Simulation summary

MnSiSb2 in #156; DFT (LDA); magnetic moment 0.9 μB/atom
PbAl2HfO6 in #164, (11-20) slab, 7.0 Å thick film; DFT-PBE; surface energy σ 0.4 J/m²
HfTiCo3GeSi3 in #6; DFT-PBE; Ti–neighbour distance averaged over the 12 closest atoms 2.784 angstrom; Hf–neighbour distance averaged over the 12 closest atoms 2.819 angstrom
gallium(II) sulfide in #166; revPBE+D3(BJ); calculated min. direct gap 1.634 eV [measured: GaS (3-layer polytype, R-3m): band gap 2.55 eV (film, room-temperature photoluminescence)]
hexagonal ReB2 in P63/mmc; DFT-r2SCAN; average DOS within approximately ±0.2 eV of the Fermi level 0.201 states/eV per atom
Hf3Zr2S10 in #164; PBE+D3(BJ); cell parameter a 3.612 angstrom; unit-cell parameter c 28.70 angstrom
La2GaAl2As in #44, (010) slab, 4.3 Å thick film; DFT-r2SCAN (remark: doubtful: it includes the strain energy of another functional's geometry); surface energy σ 1.0 J/m²
CuGaGe2O6 in R3, neutral Cu vacancy, 40-atom cell; DFT-r2SCAN; average DOS within approximately ±0.4 eV of the Fermi level 0.173 states/eV per atom
Rb2CrF6 in #225; DFT-HSE06; largest single-site spin moment (m_max) 2.022 μ_B
orthorhombic indium monosulfide in #58, (010) slab, 16.0 Å thick film; DFT-HSE06; calculated band gap 0.0 eV [measured: bulk InS (orthorhombic, Pnnm): band gap 2.11 eV (single crystal, 10 K, optical absorption)]
indium(III) antimonide in #205; DFT-PBE; average DOS within approximately ±0.4 eV of the Fermi level 0.179 states/eV per atom
InAl2As3 in P3m1, (11-20) surface, 4.1 Å film; HSE06@PBE; calculated band gap 2.5 eV